Compound	Symmetry	Theory	Result	expt.
Sc3AlInN5	Cm	PET-MAD-S 1.6 (machine-learned potential)	G_H 139.9 GPa; modulus of elasticity (Hill average) 341.3 GPa; highest zone-center phonon frequency of the computed cell 678.2 cm⁻¹; excess enthalpy over a mechanical mixture of C2/m Sc3In2N5 and C2/m Sc3Al2N5 26.31 meV per atom; Poisson's ratio (Hill) 0.219; polycrystalline longitudinal sound velocity 8.620 km/s	-
Ag2Ni2Cd3Sn3	Pm	MACE-MPA-0 (machine-learned potential)	G_H 20.14 GPa; modulus of elasticity (Hill average) 54.78 GPa; highest zone-center phonon frequency of the computed cell 176.8 cm⁻¹; Poisson's ratio (Hill) 0.360; polycrystalline longitudinal sound velocity 3.335 km/s; shear sound speed (polycrystalline) 1.559 km/s	-
Cd6Te3S2Se	No. 8	PET-OMat-S (machine-learned potential)	G_H 14.21 GPa; modulus of elasticity (Hill average) 38.22 GPa; highest zone-center phonon frequency of the computed cell 251.5 cm⁻¹; excess enthalpy over a mechanical mixture of Cm Cd6S5Se and Cm Cd6Te5Se 17.16 meV per atom	-
Co4Sb3AsS4	No. 146	PET-OMat-S+D3(BJ) (machine-learned potential)	G_H 86.94 GPa; modulus of elasticity (Hill average) 215.1 GPa; highest zone-center phonon frequency of the computed cell 371.9 cm⁻¹; excess enthalpy over a mechanical mixture of P213 CoSbS and P213 CoAsS 17.90 meV per atom; Poisson's ratio (Hill) 0.237; polycrystalline longitudinal sound velocity 5.929 km/s	-
EuO	No. 225	MACE-MPA-0 (machine-learned potential)	G_H 61.93 GPa; modulus of elasticity (Hill average) 153.5 GPa; elastic stiffness c11 184.7 GPa; elastic stiffness c12 54.74 GPa; elastic stiffness c44 59.99 GPa; Poisson's ratio (Hill) 0.239	C11 = 192 GPa (single crystal, 78 K, ultrasonic velocities), C12 = 42 GPa (ultrasonic velocity), C44 = 54.2 GPa (single crystal, 78 K, ultrasonic velocities)
Ga2AlIn5Te8	No. 5	PET-OMat-S (machine-learned potential)	G_H 12.23 GPa; modulus of elasticity (Hill average) 30.16 GPa; highest zone-center phonon frequency of the computed cell 200.1 cm⁻¹; Poisson's ratio (Hill) 0.233; polycrystalline longitudinal sound velocity 2.482 km/s; shear sound speed (polycrystalline) 1.464 km/s	-
NbTaY6O14	No. 12	MACE-MPA-0 (machine-learned potential)	G_H 86.14 GPa; modulus of elasticity (Hill average) 218.6 GPa; highest zone-center phonon frequency of the computed cell 817.5 cm⁻¹; Poisson's ratio (Hill) 0.269; polycrystalline longitudinal sound velocity 6.893 km/s; shear sound speed (polycrystalline) 3.876 km/s	-
SnSi3CGe3	No. 8	DFT (PBEsol)	G_H 58.09 GPa; modulus of elasticity (Hill average) 144.1 GPa; Poisson's ratio (Hill) 0.240; empirical-model Hv 8.772 GPa; polycrystalline longitudinal sound velocity 6.055 km/s; shear sound speed (polycrystalline) 3.541 km/s	-
Al5GaP5As	No. 8	DFT (PBE)	G_H 46.39 GPa; modulus of elasticity (Hill average) 116.4 GPa	-
PbNbO3	Pm-3m	MACE-MPA-0 (machine-learned potential)	G_H 46.57 GPa; modulus of elasticity (Hill average) 128.4 GPa; elastic stiffness c11 269.2 GPa; elastic stiffness c12 129.0 GPa; elastic stiffness c44 35.23 GPa; Poisson's ratio (Hill) 0.378	-
HfZr2N3	Immm	SevenNet-l3i5 (machine-learned potential)	G_H 122.9 GPa; modulus of elasticity (Hill average) 316.9 GPa; Poisson's ratio (Hill) 0.289; polycrystalline longitudinal sound velocity 6.696 km/s; shear sound speed (polycrystalline) 3.644 km/s; Θ_D (elastic) 527.9 K	-
Na2Li2InVO6	Cm	PET-OMAD-S+D3(BJ) (machine-learned potential)	G_H 12.69 GPa; modulus of elasticity (Hill average) 34.65 GPa; highest zone-center phonon frequency of the computed cell 813.5 cm⁻¹; Poisson's ratio (Hill) 0.366; polycrystalline longitudinal sound velocity 4.303 km/s; shear sound speed (polycrystalline) 1.980 km/s	-